Calculated properties

h-boron nitride (P63/mmc, #194)
functional: GW (G0W0 from PBE)
computed direct band gap: 5.233 eV
experimental value: BN (hexagonal layered, P63/mmc): smallest direct gap 6.36 eV (film, 300 K, photocurrent excitation spectroscopy)

AlCMn3 (Pm-3m, #221), in the ferromagnetic phase
functional: DFT (PBEsol)
computed band-gap energy: 0.00 eV

L12 hafnium trialuminide (Pm-3m, #221)
functional: DFT (PBE)
incompressibility: 104 GPa

Co2OSeI2 (P4mm)
functional: r2SCAN meta-GGA
density of states within about 0.2 eV of the Fermi energy: 0.892 states/eV per atom
near-EF spin polarization: -3.58 %
max. atomic spin moment ms: 1.765 μ_B

SnS2 (tin disulfide), freestanding sheet
functional: LAK
electron affinity χ: 5.05 eV

HfNbS4 (P-4m2, #115)
functional: r2SCAN meta-GGA
density of states within about 0.2 eV of the Fermi energy: 0.733 states/eV per atom

Al7P3Sb4 (R3m, #160)
functional: PET-MAD-S 1.6+D3(BJ) (machine-learned potential)
remark: without LO-TO splitting
maximum zone-center phonon frequency (no LO-TO splitting): 441 cm^-1

LuRe6Sn6 (P6/mmm), +1.2% biaxial strain in the (0001) plane
functional: PET-OMAD-S (machine-learned potential)
atomic volume: 18.7 Å^3/atom

V3S4Se2 (P-3m1), +1.5% uniaxial strain along [11-20]
functional: LDA (VWN)
remark: doubtful
total magnetic moment per atom: 0.00 Bohr magnetons per atom

C5Hf3W2 (I-4m2, #119)
functional: PET-MAD-S 1.6 (machine-learned potential)
modulus of rigidity (Hill average): 67.25 GPa
polycrystalline Young's modulus (Hill): 180.8 GPa
C11: 299.3 GPa
C12: 129.1 GPa
C13: 151.7 GPa
C33: 273.1 GPa

BiSb3Te6 (R3m)
functional: PBE+D3(BJ)
ΔHf: -0.15 eV per atom

CuMnN2Rb (P-4m2, #115)
functional: DFT (PBE)
atomic volume: 16.7 Å^3/atom

MnRu2Ge (Fm-3m)
functional: DFT (PBEsol)
remark: not the ground state
density of states within about 0.2 eV of the Fermi energy: 0.611 states/eV per atom
average vF: 3.021 10⁵ m/s
near-EF spin polarization: 93.32 %
max. atomic spin moment ms: 2.910 μ_B
experimental value: ordered moment 3.8 μB (for Mn, neutron diffraction)

Nb2Se3 (P21/m), +1.2% uniaxial strain along [100]
functional: PET-OMAD-S (machine-learned potential)
E(ε) − E(0): 0.777 meV per atom
uniaxial stress (tension positive): 1.050 GPa

AuCu3-type YTl3 (Pm-3m)
functional: r2SCAN meta-GGA
remark: doubtful: it includes the strain energy of another functional's geometry
ΔHf: -0.33 eV per atom

Hg2ClI (I4mm), +3% uniaxial strain along [110]
functional: HSE06@PBE
computed direct band gap: 3.412 eV